Within PBEsol, a neutral O monovacancy (VO) (site 3 of 3) in low-temperature trilithium arsenate (32-atom host supercell, chemical potentials taken from the elemental phases) is found to have a defect formation energy of 3.2 eV.
Within PBE, the (10-10) surface of HfTiN2 (P-3m1) (10.5 Å film) (remark: doubtful: it includes the strain energy of another functional's geometry) is found to have a γ_surf of 1.6 J/m2.
Within PBE+D3(BJ), SnGe₃ (001) (C2/m) (21.5-Å-thick slab passivated with hydrogen) (remark: doubtful) is found to have a D(E) averaged from about 0.2 eV below to about 0.2 eV above E_F of 0.039 states/eV per atom.
Si₃C₂Ge (Imm2) was studied in LDA, where its D(E) averaged from about 0.4 eV below to about 0.4 eV above E_F equals 0.134 states/eV per atom.
Within LDA, RuTi (Pm-3m) is found to have a ΔE_f of -0.8 eV/atom. Experimentally, it has a formation enthalpy of -154 kJ/mol (calorimetry).
Within PBEsol, ScTlSe₂ (112̄0) (R3̄m) (3.9 Å slab) is found to have an average nearest-neighbor distance ⟨d_NN⟩ of 2.698 angstrom, a film thickness measured between the outermost atomic centers of 2.195 angstrom and a closest atom–atom distance of 2.556 angstrom.
A substitutional Fe impurity at the Zn site (FeZn) in MgZnO₂ (P3m1) (substitution level 1/9) was studied in PBEsol, where its substitution energy E_sub equals 1.6 eV.
Y₂ScAlN₄ (R3m) was studied in PET-OMAD-S (machine-learned potential), where its Voigt–Reuss–Hill shear modulus equals 114.7 GPa, its E_VRH equals 285.4 GPa, its single-crystal elastic constant C11 equals 340.9 GPa, its single-crystal elastic constant C12 equals 124.5 GPa, its single-crystal elastic constant C13 equals 87.37 GPa and its single-crystal elastic constant C33 equals 391.2 GPa.
InAlO₃ (C2/m) was studied in PW91, where its ΔE_f equals -2.2 eV/atom.
Within PBE, the (111) surface of fluorite-type CoSi2 (Fm-3m) (6.1 Å film) (remark: doubtful: it includes the strain energy of another functional's geometry) is found to have a γ_surf of 1.4 J/m2.
Sc substituting for Ta in TiTaSi4 (F222) (25% Sc) was studied in PBEsol, where its D(E) averaged from about 0.4 eV below to about 0.4 eV above E_F equals 0.276 states/eV per atom.
Tl₂Ga₂SeS₃ (Pma2) was studied in PET-OMAD-S (machine-learned potential), where its V/N equals 24 Å^3/atom.
Within PBE, Ta₃Nb₃C₂N₄ (Cm) is found to have an average distance from Ta to its 3 nearest neighbors of 2.144 angstrom and an average distance from Nb to its 3 nearest neighbors of 2.148 angstrom.
A neutral Sn-on-Ge antisite defect (SnGe) (next to 2 Si and 2 Sn) in SnSi₂Ge₃ (I4̄m2) (referenced to the elemental phases, 54 atoms per supercell, biaxial ε_∥ = +1% in (001)) was studied in LDA, where its defect formation energy equals 0.2 eV.
Within AM05, the (100) surface of HfO2 (Pca21) (10.4 Å film) is found to have an IP of 6.9 eV.
Within PBEsol0, N substituting for O (next to 3 Na and 1 Te) in Na2TeO (P31m) (16.7% N) (remark: doubtful: the moment doesn't fit the electron count, so bands are partly filled on this k-mesh) is found to have a total spin moment m_s of the cell of 1.495 Bohr magnetons and a maximum site-projected spin moment of 0.591 Bohr magnetons.
The (100) surface of BaCu2PAs (I4mm) (6.1 Å film) was studied in WC, where its WF equals 3.8 eV.
SiO₂ (silicon dioxide) (I4₁/amd) was studied in r2SCAN+rVV10, where its calculated VBM–CBM gap equals 7.1 eV. Experimentally, SiO2 (amorphous, fused silica) has a band gap of 9.0 eV (298 K).
Within r2SCAN, HfSnS₄ (110) (Imma) (7.7 Å slab) is found to have a calculated minimum direct energy gap of 1.235 eV.
A substitutional Fe impurity at the Ga site (FeGa) in GaBP₂ (P4̄m2) (substitution level 1/8) was studied in RPBE, where its total spin moment m_s of the cell equals 1.003 Bohr magnetons and its maximum site-projected spin moment equals 1.013 Bohr magnetons.
wolframite-type nickel(II) tungstate was studied in r2SCAN+rVV10 (remark: not the ground state), where its calculated largest gap near E_F equals 1.671 eV and its calculated HOMO-LUMO energy gap ΔE_HL equals 1.671 eV. Experiment gives NiWO4 (P2/c) a band gap of 2.97 eV (wolframite).
Within PBE0@PBE, a nanosheet of Ge₂TeSe (Pmc2₁) (layer count 2) (remark: doubtful: the cells may differ in a second way, such as a distortion that only some of them made, so their differences needn't come from the stated change) is found to have a calculated VBM–CBM gap of 1.4 eV.
Within vdW-DF, the (010) surface of Ga4AlAs5 (Cm) (6.1 Å film) is found to have an E_vac − E_CBM of 4.6 eV.
Within LDA, the (10-10) surface of HfCoGa (P-62m) (6.0 Å film) is found to have a D(E) averaged from about 0.2 eV below to about 0.2 eV above E_F of 1.006 states/eV per atom.